Simulation summary

Q: What does r2SCAN give for rocksalt indium mononitride in No. 225?
A: The calculated VBM–CBM gap is 0.41 eV.
Measurements on InN (phase not stated) find a band gap of 0.7 eV (approximate, revised value).

Task: estimate the r2SCAN result for AlB$_3$N$_2$P$_2$ in No. 156.
Answer: calculated VBM–CBM gap 0.00 eV

Task: estimate the PBE result for SrTiO3 in R3m.
Answer: calculated VBM–CBM gap 2.13 eV
As measured, SrTiO3 (Pm-3m) has a band gap of 3.26 eV (an indirect gap, at a low temperature, by optical absorption, on a single crystal).

Task: estimate the mBJ result for ordered Sn$_{0.5}$Ge$_{0.5}$S in No. 166.
Answer: calculated VBM–CBM gap 0.16 eV

Q: What does PBE+D3(BJ) give for AuSe in P63mc?
A: The calculated VBM–CBM gap is 0.00 eV.
In experiments on AuSe (α, C2/m), the band gap is 0.6 eV (bulk).

Task: estimate the PBE result for lithium metahafnate (Li$_2$HfO$_3$) in No. 12 (biaxially strained by +1% in the (001) plane).
Answer: calculated VBM–CBM gap 4.02 eV

Q: What does HSE06 give for a two-dimensional (2D) nanosheet of ordered ZnSe$_{0.5}$Te$_{0.5}$?
A: The calculated VBM–CBM gap is 0.00 eV.

Task: estimate the HSE06@PBE result for InGa$_3$Te$_2$Se$_2$ in No. 156 (uniaxial strain ∥ [0001]: +2%, transverse dimensions constant).
Answer: calculated VBM–CBM gap 0.42 eV

Task: estimate the GLLB-SC result for BeCdNCl in No. 156 (at 5 gigapascals).
Answer: calculated VBM–CBM gap 1.65 eV

Q: What does HSE06@PBE give for MgZnO2 in P-4m2 (+2.4% biaxial strain in the (100) plane)?
A: The calculated VBM–CBM gap is 3.37 eV.
In experiments on MgZnO2 (alloy, P63mc), the band gap is 4.5 eV (film).

Task: estimate the r2SCAN result for ordered Sn$_{0.2}$Ge$_{0.8}$S in No. 139 (using the SnGe$_4$Se$_5$ cell parameters) (remark: doubtful: the gap is so narrow that the bands may be crossed or inverted).
Answer: calculated VBM–CBM gap 0.11 eV

Task: estimate the HSE06@PBE result for ordered MoS$_{0.25}$Se$_{1.75}$ in No. 156 (biaxially strained by -0.5% in the (0001) plane).
Answer: calculated VBM–CBM gap 1.04 eV